First-principles data

Compound  Space group  Case  Theory  Remark  Result  experiment
cubic barium chloride(110) slab  -  -  r2SCAN+rVV10  -  specific surface energy 0.37 J m⁻²  -
CeAuIn  P-62m  -  r2SCAN meta-GGA  -  average volume per atom 24.8 Å³/atom  volume 24.27 Å³/atom (diffraction)
AgZnGaS3  Cm  -  HSE06 hybrid DFT  -  computed minimum direct energy gap 2.03 eV  -
triclinic Na2Ni3O5  P-1, No. 2  -  r2SCAN+DMFT at 600 K with no U on the anions, paramagnetic, from the conductivity under 0.5 eV  as a metal, which may be false  DMFT plasma frequency from the optical conductivity below 0.5 eV 0.97 eV  -
PbCu2SiS4  P3221  (0001) surface  r2SCAN meta-GGA  -  specific surface energy 0.35 J m⁻²  -
HgCd2S3  Imm2  (010) surface  r2SCAN meta-GGA  -  specific surface energy 0.36 J m⁻²  -
rock-salt titanium carbide  -  -  r2SCAN meta-GGA  -  spin polarization of the current (negative for minority spin) 0.00 %; minimum plasma energy ħω_p over all directions 3.83 eV; largest plasma energy ħω_p along any direction 3.83 eV; ρλ figure of merit 23.3 10⁻¹⁶ Ω m²; (ρλ)_min (best transport axis) 23.3 10⁻¹⁶ Ω m²; resistivity–mean free path product along the least favorable axis 23.3 10⁻¹⁶ Ω m²  -
trigonal Sr2H2Te  P-3m1, No. 164  -  optB86b-vdW  -  formation energy per atom -1.03 eV/atom  -